SnPbAg2O4 [P-6m2, no. 187] | r²SCAN | cell volume per atom: 16.7 Å³ per atom
K2SI3Br3 [Fmm2, no. 42], +0.8% isotropic strain within the (001) plane | PBEsol | electron effective mass m*: 0.22 m_0
MoW5Nb [Fmm2, no. 42], +2% isotropic strain within the (010) plane | SG4 | density of states N(E) averaged over approximately EF ± 0.2 eV: 0.453 states/eV per atom
AlNi6 [R-3, no. 148] | PBEsol+DMFT | calculated VBM–CBM gap: 0.00 eV
TiNbO4 [I-4m2] | EV93 | spin polarisation in the vicinity of the Fermi level: 81.11 % | largest atomic spin magnetic moment: 0.499 μ_B
L10 PtNi | r²SCAN | density of states N(E) averaged over approximately EF ± 0.2 eV: 1.090 states/eV per atom | Fermi-surface average of vF: 3.940 10⁵ m/s | spin polarisation in the vicinity of the Fermi level: -65.43 % | largest atomic spin magnetic moment: 0.883 μ_B; vs expt.: Ni0.5Pt0.5 (alloy, Fm-3m): ordered moment = 0.28 μB (for Ni, magnetic diffuse neutron scattering)
ordered InAs0.5P0.5 [Pmn21, no. 31] | PBEsol | cell volume per atom: 26.8 Å³ per atom
HfGd2N2S2 [I4/mmm, no. 139] | PBEsol | ΔHf: -1.90 eV per atom
V2ZrC [Cmcm, no. 63], -2.4% isotropic strain within the (010) plane | PBEsol | cell volume per atom: 12.2 Å³ per atom
Hg4Ba2Si3GeO14 [Pm, no. 6] | r²SCAN | ΔHf: -2.06 eV per atom
Bi4InSe7 [P-3m1, no. 164] | r2SCAN+rVV10 | cell volume per atom: 28.4 Å³ per atom
PtSn2ZrSe8 [P2/m, no. 10] | LDA | calculated direct gap Eg,dir: 0.328 eV
Ag3NbSe2Te2 [Fmm2] | r2SCAN+rVV10+SOC | electron effective mass m*: 0.60 m_0
Ir9CrV2 [P4/mmm, no. 123] | HSE06 | calculated VBM–CBM gap: 0.00 eV
La2TiZnAs2O2 [P-4m2], -1.5% uniaxial strain along [100] | r²SCAN | density of states N(E) averaged over approximately EF ± 0.2 eV: 0.487 states/eV per atom | elastic strain energy: 1.763 meV/atom | σ_uniaxial (tensile > 0): -2.015 GPa
La6Sb3PSe2 [C2/m, no. 12] | r²SCAN | ΔHf: -1.84 eV per atom
Ti2Au2Al3Ga [Fmmm] | PBEsol | cell volume per atom: 15.5 Å³ per atom
ordered Ti0.75Zr0.25Ru [C2/m, no. 12] | PBEsol | cell volume per atom: 14.8 Å³ per atom
Ti2NbWC3 [Cm], +1.2% biaxial strain in the (001) plane | PET-MAD-S 1.6 (machine-learned potential) | elastic strain energy: 4.323 meV/atom | mean biaxial stress (tension positive): 4.971 GPa
Al3AgNi2Y3 [P-62m, no. 189] | PBEsol | density of states N(E) averaged over approximately EF ± 0.2 eV: 0.708 states/eV per atom
Ir2O2BrCl3 [C2, no. 5] | BEEF-vdW | density of states N(E) averaged over approximately EF ± 0.2 eV: 0.641 states/eV per atom
RuCrP [Pnma, no. 62], at 7.5 GPa | PBEsol | magnetic moment: 0.00 μB/atom
CoNi7 [P-6m2] | r²SCAN | cell volume per atom: 10.6 Å³ per atom
IrUGe2 [Immm, no. 71] | PBEsol | lattice parameter a: 4.283 Å | unit-cell parameter b: 8.668 Å | c: 15.83 Å | crystal density: 13.01 g cm⁻³ | mean NN distance: 2.581 Å